Simulation summary

Within HSE, a copper-for-zinc substitution in orthorhombic ZnSiN2 (Pna21) (1 in 8) is found to have a computed widest gap near the Fermi level of 2.481 eV, a computed gap between filled and empty levels of 2.002 eV, a net spin moment of the cell of 1 μB and a largest spin moment on one atom of 0.685 μB.
Ca2AgZn2P3 (P63/mmc) was studied in SOGGA11-X (remark: doubtful), where its computed widest gap near the Fermi level equals 1.825 eV and its computed gap between filled and empty levels equals 1.825 eV.
Li substituting for Cu in CuSiO3 (Pmma) (1 in 8) was studied in r2SCANh (remark: not the ground state; doubtful), where its computed widest gap near the Fermi level equals 1.778 eV. When undoped CuSiO3 (dehydrated dioptase, R-3) is measured, the band gap is 3.52 eV (powder, 300 K, UV-VIS reflectance).
A neutral selenium interstitial in PbCd5S3Se3 (Cm) (36-atom cell) was studied in GW (G0W0 from r2SCAN), where its computed widest gap near the Fermi level equals 1.810 eV and its computed gap between filled and empty levels equals 1.810 eV.
Within HSE, an arsenic-for-tellurium substitution in AgGaTe2 (I-42d) (25% As) is found to have a computed widest gap near the Fermi level of 0.863 eV and a computed gap between filled and empty levels of 0.000 eV. As measured, undoped AgGaTe2 (chalcopyrite, I-42d) has a band gap of 1.32 eV (direct).
A fluorine-for-oxygen substitution in Sr2FeTaO6 (Fm-3m) (1 in 24) was studied in r²SCAN (remark: not the ground state; doubtful: the run may have ended in a false, metastable or unconverged electronic or spin state), where its computed widest gap near the Fermi level equals 0.893 eV and its computed gap between filled and empty levels equals 0.000 eV. Measurements on Sr2FeTaO6 (alloy, Pnma) find a band gap of 2.08 eV (nanostructure, diffuse reflectance).
A zinc-for-indium substitution in wolframite-type InTaO4 (1 in 4) was studied in HSE, where its computed widest gap near the Fermi level equals 4.805 eV, its computed gap between filled and empty levels equals 0.000 eV, its net spin moment of the cell equals 1 μB and its largest spin moment on one atom equals 0.182 μB.
Within MS-PBEl, a cadmium-for-boron substitution in MnB2GeO6 (R-3) (1 in 8) is found to have a computed widest gap near the Fermi level of 2.163 eV and a computed gap between filled and empty levels of 0.000 eV.
Within DSH, MgBrAt (C2/m) is found to have a computed widest gap near the Fermi level of 4.553 eV and a computed gap between filled and empty levels of 4.553 eV.
A hafnium-for-barium substitution in K2NiF4-type Ba2ZrO4 (1 in 10) was studied in GGA-PBEsol (remark: doubtful: the moment doesn't fit the electron count, so bands are partly filled on this k-mesh), where its computed widest gap near the Fermi level equals 3.282 eV and its computed gap between filled and empty levels equals 0.000 eV.
Within HSE, a neutral germanium vacancy in alpha-cristobalite GeO2 (24-atom cell) is found to have a computed widest gap near the Fermi level of 2.714 eV, a computed gap between filled and empty levels of 2.714 eV, a net spin moment of the cell of 4 μB and a largest spin moment on one atom of 0.855 μB. Experiment gives undoped GeO2 (rutile, P42/mnm) a band gap of 4.68 eV.
CuHg2AlS4 (I-4) was studied in HSE, where its computed widest gap near the Fermi level equals 1.365 eV and its computed gap between filled and empty levels equals 1.365 eV.
Within HSE, a neutral oxygen interstitial in Cd3Sn3WO12 (R3) (38-atom cell) is found to have a computed widest gap near the Fermi level of 3.287 eV and a computed gap between filled and empty levels of 3.287 eV.
AgCrTiS4 (P2/m) was studied in HSE, where its computed widest gap near the Fermi level equals 0.954 eV, its computed gap between filled and empty levels equals 0.954 eV and its largest spin moment on one atom equals 2.919 μB.
A neutral oxygen vacancy (2-fold site) in K2SrCr2O8 (R-3m) (52-atom cell) was studied in GAM (remark: doubtful: the cell's symmetry or starting geometry may have kept it from a lower structure), where its computed widest gap near the Fermi level equals 1.388 eV and its computed gap between filled and empty levels equals 0.000 eV.
Within HSE, Cd4Hg2Se5Te (P3m1) is found to have a computed widest gap near the Fermi level of 0.401 eV and a computed gap between filled and empty levels of 0.401 eV.
Within DFT-LDA, SrYAgSe3 (C2/m) is found to have a computed widest gap near the Fermi level of 0.660 eV and a computed gap between filled and empty levels of 0.660 eV.
Zn substituting for Ga (site 4 of 5) in In3Ga5P7As (Pmm2) (1 in 10) was studied in N12, where its computed widest gap near the Fermi level equals 0.956 eV and its computed gap between filled and empty levels equals 0.000 eV.
A selenium-for-phosphorus substitution (site 5 of 5) in InGa5P5As (Cm) (1 in 15) was studied in HSE, where its computed widest gap near the Fermi level equals 0.900 eV and its computed gap between filled and empty levels equals 0.000 eV.
Within HSE, MgB7 (Imma) is found to have a computed widest gap near the Fermi level of 2.168 eV and a computed gap between filled and empty levels of 2.168 eV. Measurements on it find a band gap of 1.9 eV (single crystal, UV-vis spectroscopy).
A neutral At vacancy in a sheet of CdAt2 (36-atom cell) was studied in HSE, where its computed widest gap near the Fermi level equals 2.664 eV and its computed gap between filled and empty levels equals 0.000 eV.
Within HISS, a neutral lithium-on-silver antisite in LiAgCl2 (I-42d) (32-atom cell) is found to have a computed widest gap near the Fermi level of 4.936 eV and a computed gap between filled and empty levels of 4.936 eV.
A cobalt-for-nickel substitution (site 2 of 3) in Ba6Ni5O15 (R32) (1 in 5) was studied in GGA-PBEsol, where its computed widest gap near the Fermi level equals 0.284 eV and its computed gap between filled and empty levels equals 0.000 eV.
Within r²SCAN, Ag6GeSO8 (I41/amd) is found to have a computed widest gap near the Fermi level of 0.620 eV and a computed gap between filled and empty levels of 0.000 eV.
MgB4 (Pnma) was studied in HSE, where its computed widest gap near the Fermi level equals 0.704 eV and its computed gap between filled and empty levels equals 0.704 eV.
A neutral F vacancy (site 1 of 3) in Rb3RhF6 (P-1) (30-atom cell) was studied in DFT-LDA (remark: doubtful), where its computed widest gap near the Fermi level equals 0.639 eV.
Within DD-r2SCANH, Au substituting for Si in stishovite (SiO2) (P42/mnm) (1 in 16) (remark: doubtful) is found to have a computed widest gap near the Fermi level of 3.821 eV. Experiment gives undoped SiO2 (P42/mnm) an optical gap of 8.75 eV (single crystal, 290 K, optical absorption threshold).
A neutral cadmium interstitial in Cd7ZnS5Se3 (P3m1) (48-atom cell) was studied in r²SCAN, where its computed widest gap near the Fermi level equals 0.747 eV and its computed gap between filled and empty levels equals 0.227 eV.
A neutral H interstitial in Bi2WO6 (P42/mnm) (36-atom cell) was studied in HISS, where its computed widest gap near the Fermi level equals 2.964 eV, its computed gap between filled and empty levels equals 2.964 eV, its net spin moment of the cell equals 1 μB and its largest spin moment on one atom equals 0.788 μB.
La substituting for Zr in ZrS3 (P21/m) (1 in 8) was studied in HSE06+D3(BJ), where its computed widest gap near the Fermi level equals 1.417 eV, its computed gap between filled and empty levels equals 0.273 eV, its net spin moment of the cell equals 1 μB and its largest spin moment on one atom equals 0.094 μB. In experiments on undoped ZrS3 (P21/m), the band gap is 2.0 eV (roughly, at an unstated temperature).
A cadmium-for-zinc substitution (site 1 of 5) in HgZn5S4Se2 (P1) (1 in 10) was studied in GGA-PBEsol, where its computed widest gap near the Fermi level equals 0.805 eV and its computed gap between filled and empty levels equals 0.805 eV.
Within GGA-PBEsol, an iron-for-molybdenum substitution (site 2 of 2) in a sheet of Nb2WMo2S10 (1 in 4) is found to have a computed widest gap near the Fermi level of 0.513 eV and a computed gap between filled and empty levels of 0.000 eV.